First-principles data

Mg4YbBaP4 (P-3m1, no. 164) / DFT-r2SCAN / mean atomic volume 22.9 Å³/atom
MnAs2O7 (P21, no. 4) / r²SCAN+U / mean atomic volume 13.1 Å³/atom
SnCoMn2N (P4/mmm, no. 123) / DFT-r2SCAN / mean atomic volume 13.0 Å³/atom
TaAgSe2 (P63/mmc, no. 194) / HSEsol / mean atomic volume 19.1 Å³/atom
aluminium orthophosphate (Cm, no. 8) / DFT-PBE / mean atomic volume 19.0 Å³/atom [measured: AlPO4 (P3121): volume 12.86 Å³/atom (diffraction)]
magnesium monosulfide (F-43m, no. 216) / DFT-r2SCAN / mean atomic volume 22.8 Å³/atom [measured: MgS (Fm-3m): volume 17.61 Å³/atom (diffraction)]
NbBr3F2 (I-4, no. 82) / r²SCAN+rVV10 / mean atomic volume 27.6 Å³/atom
NaLiS (P-43m) / r²SCANh / mean atomic volume 19.1 Å³/atom